trigonal GaInN4Sc2 (space group #156), ordered P3m1 structure with 10% unlike-atom pairs by MACE-MPA-0 (machine-learned potential) => formation energy from the elements -0.94 eV/atom
orthorhombic SbSe5Ta (space group #63) by PBEsol => formation energy from the elements 0.07 eV/atom
InBN2 (space group P3m1) by SevenNet-l3i5 (machine-learned potential) => formation energy from the elements 0.13 eV/atom
rhombohedral AlAsGaSb (space group #160) by rev-vdW-DF2 => formation energy from the elements -0.22 eV/atom
orthorhombic BaO6PbTi2 (space group #44) by PBEsol => formation energy from the elements -2.82 eV/atom
InGaAl2P4 (space group P-4m2) by AM05 => formation energy from the elements -0.40 eV/atom
trigonal Au3Rb5 (space group #156) by PBEsol (remark: doubtful: it includes the strain energy of another functional's geometry) => formation energy from the elements -0.02 eV/atom
Rb3Sr (space group Pm-3m) by PBEsol => formation energy from the elements 0.13 eV/atom
cubic BaF4Sr (space group #227) by r2SCAN+rVV10 (remark: doubtful: it includes the strain energy of another functional's geometry) => formation energy from the elements -4.22 eV/atom
cubic CGe3Si4 (space group #215) by PET-MAD-S 1.6 (machine-learned potential) => formation energy from the elements 0.18 eV/atom
tetragonal Al2O6SrZr (space group #123) by SCAN => formation energy from the elements -3.33 eV/atom
monoclinic HfPtTe4 (space group #10) by PBE (remark: doubtful: it includes the strain energy of another functional's geometry) => formation energy from the elements -0.45 eV/atom
trigonal AsCd2I (space group #156) by revPBE+D3 => formation energy from the elements -0.31 eV/atom
trigonal Mg4N8SiSn3 (space group #156) by PBE => formation energy from the elements -0.36 eV/atom
hexagonal O3PbZr2 (space group #187) by PBE (remark: doubtful: it includes the strain energy of another functional's geometry) => formation energy from the elements -2.10 eV/atom
Pd3Fe (space group Fm-3m) by PBE => formation energy from the elements -0.01 eV/atom; vs observed: Pd3Fe (Pm-3m): formation enthalpy -63.99 kJ/mol (high-temperature direct synthesis calorimetry)
trigonal Al3B5P8 (space group #156) by PET-OMAD-S (machine-learned potential) (remark: doubtful: it includes the strain energy of another functional's geometry) => formation energy from the elements 0.04 eV/atom
trigonal Cd2Si2Y (space group #164) by PBEsol => formation energy from the elements -0.22 eV/atom
cubic BiInNi4 (space group #216) by WC => formation energy from the elements 0.18 eV/atom
monoclinic HfSi4Ti3 (space group #11) by PW91 (remark: doubtful: it includes the strain energy of another functional's geometry) => formation energy from the elements -0.74 eV/atom
monoclinic GaIn2N3 (space group #6) by PET-OMat-S (machine-learned potential) => formation energy from the elements -0.10 eV/atom
monoclinic O4TiZr (space group #4) by SevenNet-0 (machine-learned potential) => formation energy from the elements -3.17 eV/atom; vs observed: O4TiZr (Pbcn): formation enthalpy -2024.1 kJ/mol (298 K)
orthorhombic CoMnNi5Pt (space group #47) by SevenNet-0 (machine-learned potential) => formation energy from the elements -0.03 eV/atom
orthorhombic O7Sc3Ta (space group #20) by PBEsol => formation energy from the elements -3.37 eV/atom
IrNiSi (space group P63/mmc) by revPBE => formation energy from the elements -0.46 eV/atom
cubic O2Sb (space group #225) by PBE+D3 (remark: doubtful: it includes the strain energy of another functional's geometry) => formation energy from the elements -0.96 eV/atom; vs observed: O2Sb (phase not stated): formation enthalpy -475.2 kJ/mol
hexagonal AlGaIn2Se6 (space group #187) by PBEsol => formation energy from the elements -0.46 eV/atom
tetragonal Cu19Ni2Pd6Rh (space group #99) by PBE => formation energy from the elements -0.06 eV/atom
TaNb3C4 (space group Cmmm) by PET-OMAD-S (machine-learned potential) => formation energy from the elements -0.65 eV/atom
triclinic Ge2Sb2Te5 (space group #1), ordered P1 structure with 44% unlike-atom pairs by PW91 (remark: doubtful: it includes the strain energy of another functional's geometry) => formation energy from the elements -0.08 eV/atom; vs observed: Ge2Sb2Te5 (layered tetradymite-like, P-3m1): formation enthalpy -96.16 kJ/mol, or -0.1107 eV/atom (298 K, silver-saturated, extrapolated from 455-505 K, EMF of galvanic cells)
trigonal Pt2S3Se (space group #156) by PBE+D3(BJ) => formation energy from the elements -0.44 eV/atom
zinc-blende CHf by r2SCAN (remark: doubtful: it includes the strain energy of another functional's geometry) => formation energy from the elements -0.49 eV/atom; vs observed: CHf (Fm-3m): formation enthalpy -208 kJ/mol (298 K)